DFT results

Ru₂LaSi₂ in #139 | PBEsol | ρ 7.599 g/cm3 | mean distance to the closest neighbouring atom 2.546 Å | length of lattice vector a 4.199 Å | c 9.847 Å | mean bond length between the La site and its 16 nearest neighbours 3.250 Å [measured: a = 4.22, c = 9.951 Å (diffraction)]
Sn4SSe3 in C2/m | r2SCAN | ρ 5.809 g/cm3 | mean distance to the closest neighbouring atom 2.958 Å | length of lattice vector a 14.00 Å | unit-cell parameter b 4.221 Å | c 7.304 Å | ∠(a, c) of the conventional cell 99.95 °
NiPt₂CoMo₄ in #38 | r2SCAN | ρ 13.11 g/cm3 | mean distance to the closest neighbouring atom 2.667 Å | length of lattice vector a 4.406 Å | unit-cell parameter b 5.425 Å | c 9.448 Å | mean bond length between the Co site and its 12 nearest neighbours 2.704 Å
SbGa₃P₂As₂ in #8 | r2SCAN | ρ 4.933 g/cm3 | mean distance to the closest neighbouring atom 2.417 Å | length of lattice vector a 14.32 Å | unit-cell parameter b 3.933 Å | c 6.901 Å | ∠(a, c) of the conventional cell 109.9 °